crystal  space group  system  theory  remark  K_0 [GPa]  experiment
tetragonal KCeTiO4  P4/nmm  -  MACE-MPA-0 (machine-learned potential)  -  84  -
triclinic Zn4SnGeSi2N8  P1  -  PET-OMat-S (machine-learned potential)  -  161  -
orthorhombic PtPd5  Pmmm  -  PET-OMat-S (machine-learned potential)  -  175  -
trigonal TaNbMoP3  P3m1  -  PET-MAD-S 1.6 (machine-learned potential)  -  176  -
rhombohedral TaNb3CP3  R3m  -  MACE-MPA-0 (machine-learned potential)  -  160  -
Ag  -  -  EAM (force field)  -  104  bulk modulus 101 GPa
TiAl3O6  R3  -  MACE-MPA-0 (machine-learned potential)  -  215  -
B20 NiSi  P2_13  -  PBE  -  180  bulk modulus 161 GPa (powder, diamond anvil cell XRD at room temperature)
monoclinic In4TiAlAs5P  Cm  -  PET-OMat-S (machine-learned potential)  -  54  -
rock-salt ScN  Fm-3m  -  PBE  -  199  bulk modulus 221 GPa (powder, synchrotron XRD in a diamond anvil cell to 53.9 GPa)
hexagonal SrNi2Ag3  P6/mmm  -  MACE-MPA-0 (machine-learned potential)  -  67  -
tetragonal BaSnO2Se  P4/mmm  -  MACE-MPA-0 (machine-learned potential)  -  75  -
orthorhombic ordered TaAs0.5P0.5  Imm2  -  PBEsol  -  205  -
gamma′-NbCo3  -  -  PBE  -  236  -
gray tin (Sn)  -  -  LAK  -  36  bulk modulus 42.5 GPa (semiconducting form)
tetragonal TiCuAl2  P4/mmm  -  EAM (force field)  doubtful: it relaxed to a cell whose proportions differ from the given one's by over 8%  78  -
orthorhombic La4N2Te3  Pnnm  -  MACE-MPA-0+D3(BJ) (machine-learned potential)  -  49  -
trigonal Hg3Zn3S5Se  P3m1  -  Stillinger-Weber (force field)  -  80  -
rhombohedral In2GaAlSb4  R3m  -  PET-OMat-S (machine-learned potential)  -  42  -
BiSbSe2Te  R3m  -  optB88-vdW  -  35  BiSbSe2Te (alloy, R-3m): bulk modulus 46.5 GPa (high-pressure X-ray diffraction)
monoclinic Ni3Ga4  C2/m  -  PET-OMat-S (machine-learned potential)  -  100  -
cubic SiC  F-43m  in the GeC lattice  PBEsol  -  117  unstrained SiC (β (cubic), F-43m): bulk modulus 224 GPa
rhombohedral ZnGeTe2  R-3m  -  LDA  -  63  -
rock-salt CdTe  -  -  LDA  -  66  bulk modulus 68.7 GPa (6-coordinate, high-pressure phase)
beta-Si3N4  -  initial space group P63/m  vdW-DF  -  221  bulk modulus 234 GPa (β)
tetragonal Hg2CdSeTe2  I-4m2  -  SevenNet-l3i5 (machine-learned potential)  -  37  -
trigonal ScAl5N6  P3m1  -  PET-MAD-S 1.6 (machine-learned potential)  -  184  -
CuIn4AuSn4  C2  -  PET-OMat-S (machine-learned potential)  -  48  -
Cu  -  -  revPBE  -  126  bulk modulus 137 GPa (fcc, 298 K)
monoclinic PdNiGeSi  Pm  -  PET-OMat-S (machine-learned potential)  -  135  -
rock-salt VC  -  -  PBE  -  309  -
tetragonal Sc2Ag2Sn  P4/mbm  -  PET-OMat-S (machine-learned potential)  -  78  -